crystal  space group  functional  result  expt.
Ca₈Pt₂Sb (calcium platinum antimonide)  C2/m  DFT (r2SCAN)  calculated band gap including spin-orbit coupling 0.00 eV  -
Th2Pt4BeSi3  P-4m2  DFT (r2SCAN)  n(Si 3p) per atom summed over filled states 2.8; DOS-weighted average of E − EF over occupied Si 3p states -4.05 eV  -
C₁₀H₁₀N₁₂O₂Zn  P2₁/c  r2SCAN+rVV10  principal EFG component Vzz at the Zn site 1.68 ×10²¹ V/m²; zinc electric field gradient (EFG) asymmetry parameter 0.27; Zn NQCC (absolute value) 4.95 MHz; position of the highest-frequency peak in the zinc NQR spectrum 1.46 MHz; principal EFG component Vzz at the O site -12.3 ×10²¹ V/m²; oxygen electric field gradient (EFG) asymmetry parameter 0.75  -
BaIrZn2In  P4/mmm  DFT (r2SCAN)  nearest-neighbour bond length d(Ir–Zn) 2.47 Å; nearest-neighbour bond length d(Ir–In) 2.54 Å; nearest-neighbour bond length d(Ba–In) 3.50 Å  -
Y₄NiAl intermetallic  F4̄3m  DFT (r2SCAN)  n(Y 4d) per atom summed over filled states 2.1; DOS-weighted average of E − EF over occupied Y 4d states -1.44 eV; n(Ni 3d) per atom summed over filled states 8.9; DOS-weighted average of E − EF over occupied Ni 3d states -2.10 eV; n(Al 3p) per atom summed over filled states 2.4; DOS-weighted average of E − EF over occupied Al 3p states -2.17 eV  -
SnSb₄Se₇  P3̄m1  r2SCAN+rVV10 shifted to the HSE06 gap  real part of the refractive index at 589 nm with the electric field perpendicular to c 5.45; refractive index along the c axis at 589 nm 6.34  -
Ti₃Ta intermetallic  Imm2  DFT (r2SCAN)  V/N 17.6 A^3/atom  -
ScMn₂Al₄ intermetallic  I4/mmm  DFT (r2SCAN)  450 nm reflectance 46 %; 550 nm reflectance 48 %; 633 nm reflectance 48 %; 650 nm reflectance 48 %  -
Ti₂V₄Zn₃N₃ (titanium vanadium zinc nitride)  C2/c  DFT (r2SCAN)  Ti 3d contribution to N(EF) in states per eV per Ti atom 0.82; V 3d contribution to N(EF) in states per eV per V atom 0.99; Zn 3d contribution to N(EF) in states per eV per Zn atom 0.018; N 2p contribution to N(EF) in states per eV per N atom 0.052  -
PrCrGe3  P63/mmc  DFT (r2SCAN)  V/N 19.5 A^3/atom  volume 18.63 Å³/atom (295 K, diffraction)
Sr₂Cu(PO₄)₂  C2/m  DFT (r2SCAN)  shear modulus 31.2 GPa; modulus of elasticity in tension 82.1 GPa; Poisson ratio (ν) 0.31; calculated density 3.85 g/cm³; bulk modulus 71.6 GPa; universal anisotropy index A^U 1.7  -
CsPb₃Br₇ (cesium lead bromide)  C2/m  hybrid DFT (HSE06)  calculated bandgap 3.31 eV  -
SrYZn₄ intermetallic  P6/mmm  DFT (r2SCAN)  C11 116 GPa; C12 37.9 GPa; C13 21.5 GPa; C33 85.2 GPa; C44 17.7 GPa  -
Zr₂Au₃Al₂ intermetallic  C2/m  DFT (r2SCAN)  C46 -0.3 GPa  -
cubic perovskite barium ruthenate  Pm3̄m  DFT (r2SCAN)  bulk modulus 169 GPa  -
ScFe₆Ge₆ (scandium iron germanide)  Cmcm  DFT (r2SCAN)  mean atoms-in-molecules (AIM) charge on Sc 1.53 e; mean atoms-in-molecules (AIM) charge on Fe 0.14 e; mean atoms-in-molecules (AIM) charge on Ge -0.39 e  -
CoNiCu₂ intermetallic  R3m  DFT (r2SCAN)  g(EF) 0.60 per eV per atom  -
Li4Fe2SiO7  P-1  r2SCAN+U  electron effective mass 8.00 m₀  -
Mg₄WRh₅ intermetallic  P4/mmm  DFT (r2SCAN)  compression modulus 144 GPa  -
CaLaY₂As₄ (calcium lanthanum yttrium arsenide)  P2/m  r2SCAN+rVV10  g(EF) 0.47 per eV per atom  -
Mn₃Al intermetallic  Fm3̄m  DFT (r2SCAN)  V/N 14.7 A^3/atom  -
NaSnICl₂  P2₁/m  r2SCAN+rVV10  m*_DOS,h 5.3 m₀; Nv at 300 K 3.1e+20 cm⁻³; energy separation between the two highest valence bands 0.10 eV  -
Pt3AuBi8  R-3  r2SCAN+rVV10  calculated bandgap 0.00 eV  -
Y₂Cu₄Zn₃Al intermetallic  P4̄m2  DFT (r2SCAN)  compression modulus 98 GPa  -
RhInGa₂ intermetallic  Cmcm  DFT (r2SCAN)  Rh 4d contribution to N(EF) in states per eV per Rh atom 0.31; In 5s contribution to N(EF) in states per eV per In atom 0.072; In 5p contribution to N(EF) in states per eV per In atom 0.14; Ga 4s contribution to N(EF) in states per eV per Ga atom 0.034; Ga 4p contribution to N(EF) in states per eV per Ga atom 0.26  -
La₂Zn₄Al₃Ge (lanthanum zinc aluminum germanide)  P4̄m2  DFT (r2SCAN)  Re(ε) at 633 nm -3.1; ε2 at 633 nm 29  -
La₂Pd₆AuB (lanthanum palladium gold boride)  C2/m  DFT (r2SCAN)  DOS(EF) (with SOC) 0.27 per eV per atom  -
Ca5As4P4  C2/m  r2SCAN shifted to the HSE06 gap  refractive index in the long-wavelength limit 2.97; high-frequency dielectric constant 8.81; RI at 589 nm 3.57; optical birefringence (λ → ∞) 0.181; birefringence at 589 nm 0.269; photon energy hν at the 1 per micron onset of direct absorption 2.11 eV  -
Tl₂TcCl₆ (thallium technetium chloride)  Fm3̄m  r2SCAN+rVV10  C11 35.0 GPa; C12 19.3 GPa; C44 14.6 GPa  -
Cs₂ThMo₃O₁₂ (cesium thorium molybdenum oxide)  Pnnm  DFT (r2SCAN)  density-of-states mass of conduction electrons 12 m₀; NC (300 K) 1.1e+21 cm⁻³; energy difference between the first and second conduction bands 0.00 eV; effective mass (holes) 34 m₀; m*_DOS,h 15 m₀; Nv at 300 K 1.5e+21 cm⁻³  -
In₂Ta₃Se₆ (indium tantalum selenide)  P6̄m2  r2SCAN+rVV10  DOS(EF) (with SOC) 0.32 per eV per atom  -
MgAg₈Al₂ intermetallic  C2/m  DFT (r2SCAN)  unscreened intraband plasma energy 7.09 eV; lowest bare plasma energy over all polarisations 6.60 eV; LSPR quality factor −ε′/ε″ (λ = 633 nm) 1.5; solar absorptance at zero transmittance 21 %; fraction of daylight transmitted by a 10-nm-thick film 34 %; width of the hyperbolic region 0.00 eV  -